Calculated properties

formula & space group & system & measured & theory & remark & magnetic moment per atom [μ_B/atom] \\
\hline
L12 Ni3Fe & Pm-3m & - & saturation moment per atom 1.2 μB (Cu3Au type, ordered, approximate) & AM05 & - & 1.18 \\
FeGeSi & Fmmm & +3% (001) biaxial strain & - & LDA & - & 0.00 \\
Pr$_3$GaC (praseodymium gallium carbide) & Pm$\bar{3}$m & - & - & WC & - & 1.48 \\
NaFeW$_2$O$_8$ (sodium iron double tungstate) & P2/c & - & - & r²SCAN & - & 0.00 \\
MnFePd$_2$ intermetallic & P4/mmm & - & - & PBE & not the ground state; doubtful & 1.90 \\
V$_7$Fe$_6$ intermetallic & R$\bar{3}$m & in the unit cell of Ta$_7$Fe$_6$ & - & PBE & doubtful & 0.65 \\
manganese aluminate spinel & - & in the unit cell of MnFe$_2$O$_4$ & - & PBE & - & 0.71 \\
Co$_2$PtNi$_2$ intermetallic & R$\bar{3}$m & -0.8% (0001) biaxial strain & - & PBE & - & 1.03 \\
Fe$_2$O$_3$ (ferric oxide) & R$\bar{3}$c & [0001] axis strained uniaxially by -1% & unstrained Fe2O3 (α (hematite), R-3c): saturation moment per atom 0.002 μB (in a saturating field, along perpendicular to [111], weak ferromagnetic moment of canted antiferromagnet) & PBE & - & 0.40 \\
CuCrVO$_4$ (copper chromium vanadium oxide) & Imma & - & - & PBE+U & - & 0.00 \\
AgFeMn$_2$O$_6$ (silver iron manganese oxide) & R3 & - & - & PBEsol & - & 0.10 \\
Mg$_2$CdFeO$_4$ (magnesium cadmium iron oxide) & P4/mmm & under an applied pressure of 5 GPa & - & PBE & - & 0.37 \\
Na2NiP2O7 & C2/c & - & - & r²SCAN & - & 0.17 \\
Ce2CoAgIn & Pmc21 & +2% biaxial strain in the (100) plane, other dimensions held & - & PBE & - & 0.10 \\
CrFeO$_3$ (chromium iron oxide) & R3c & +2% (0001) biaxial strain & - & PBE & - & 0.00 \\
FeCoNi$_2$B$_2$ (iron cobalt nickel boride) & Fmm2 & - & - & PBE & - & 0.53 \\
MnCoNiAl intermetallic & P4mm & applied [110]–[001] shear of +1.5% & unstrained MnCoNiAl (alloy, Pm-3m): saturation moment per atom 1.17 μB (0 K, VSM at 1.5 T) & RPBE & - & 1.15 \\
VMnAsSb & P3m1 & - & - & WC & - & 0.87 \\
LiBiMnO$_4$ (lithium bismuth manganese oxide) & Imma & - & - & r²SCAN & - & 0.00 \\
MgOsO3 & R-3 & - & - & PBE & - & 0.20 \\
L10 iron platinum & - & - & net moment 1.7 μB/atom & LAK & - & 1.77 \\
V$_3$Se$_4$S$_2$ & - & 2D sheet & - & PBE & - & 0.16 \\
Rb$_5$Co$_2$FeO$_6$ (rubidium cobalt iron oxide) & I$\bar{4}$2d & - & - & r²SCAN & - & 0.07 \\
SrCaDySbO6 & F-43m & - & - & r²SCAN & - & 0.50 \\
CoPtNi & Imm2 & +1% biaxial strain in the (001) plane & - & LDA & - & 0.93 \\
CrAu4 & I4/m & - & - & PBE & - & 0.77 \\
Co$_2$Mn intermetallic & I4/mcm & - & - & PBEsol & - & 0.82 \\
Ni$_3$BAs & Cmcm & - & - & PBE & - & 0.00 \\
PdFe intermetallic & R$\bar{3}$m & - & PdFe (disordered fcc, Fm-3m): saturation moment per atom 1.5 μB (298 K, atomically disordered) & PBEsol & - & 1.58 \\
CoSr$_2$TeO$_6$ & I4/m & - & - & MS2 & - & 0.30 \\
ordered Mg$_{0.25}$Cd$_{0.75}$MnO$_2$ & P3m1 & - & - & PBEsol & not the ground state & 1.23 \\
bcc Fe & Im-3m & - & saturation moment per atom 2.22 μB (from saturation magnetisation) & PBEsol & - & 2.16 \\